Task: estimate the SCAN result for cubic spinel CdIn₂O₄.
Answer: volume 13.8 Å³ per atom
Experimentally, it has a volume of 13.75 Å³/atom (diffraction).

Task: estimate the r²SCAN0 result for MnGeAs₂ (I-42d).
Answer: lattice constant a 5.868 Å and lattice constant c 11.022 Å

Task: estimate the r²SCAN+rVV10 result for Ni2Si (Pnma).
Answer: lattice constant a 4.912 Å, lattice constant b 3.692 Å and lattice constant c 6.993 Å
Experiment gives it a = 5.001, b = 3.727, c = 7.054 Å (powder, Guinier X-ray diffraction, on the paper's own axes).

Q: What does PBE0 give for L12 Ni₃Si?
A: The elastic constant C33 is 348 GPa, the elastic constant C44 is 142 GPa and the elastic constant C66 is 142 GPa.

Q: What does PBE0 give for infinite-layer LaNiO₂?
A: The spin moment of Ni is 1.01 μB.

Task: estimate the r²SCANh result for perovskite KNiF₃.
Answer: computed band gap 5.28 eV
When KNiF3 (Pm-3m) is measured, the band gap is 6.2 eV (cubic perovskite, approximate value).

Q: What does revPBE give for FeB-type YNi (Pnma)?
A: The lattice constant a is 7.207 Å, the lattice constant b is 4.159 Å and the lattice constant c is 5.547 Å.
Experimentally, it has a = 7.12 Å (single crystal, single-crystal rotation and Weissenberg X-ray photographs, on the paper's own axes).

Q: What does PBEsol give for MnWO₄ (P2/c)?
A: The elastic constant C33 is 273 GPa, the elastic constant C44 is 69.1 GPa and the elastic constant C66 is 46.3 GPa.